Formula	Space group	System	Method	Remark	Result	lab value
Mg$_{5}$S$_{3}$Te$_{2}$	I-4m2, No. 119	-	MACE-MPA-0 (machine-learned potential)	-	volume 27 Å³/atom	-
ScInAl$_{2}$N$_{4}$	P-4m2, No. 115	-	HSE06 hybrid DFT	-	computed smallest direct gap 3.215 eV	-
AlPSiS	P3m1, No. 156	-	HSE06+D3(BJ)	-	electron effective mass 0.45 m_e	-
Be₂GeTiP₄	No. 82	-	DFT (PBEsol)	-	electron effective mass 0.44 m_e	-
WRuCo$_{2}$	I-4m2, No. 119	-	DFT (PBEsol)	-	formation energy 0.0 eV/atom	-
spinel TiS$_{2}$	-	-2.25% biaxial strain parallel to (110)	PBEsol0	-	volume 18 Å³/atom	unstrained TiS2 (C2/m): volume = 39.12 Å³/atom (diffraction)
SrGe$_{4}$O$_{9}$	C2, No. 5	-	MACE-MPA-0 (machine-learned potential)	-	lowest optical phonon at the zone centre (negative if imaginary) 64.99 cm⁻¹	-
Cs$_{3}$RbI$_{4}$	Cmmm, No. 65	using the Cs$_{3}$RbBr$_{4}$ cell parameters	r2SCAN meta-GGA	without LO-TO splitting	highest zone-center phonon 107 cm-1	-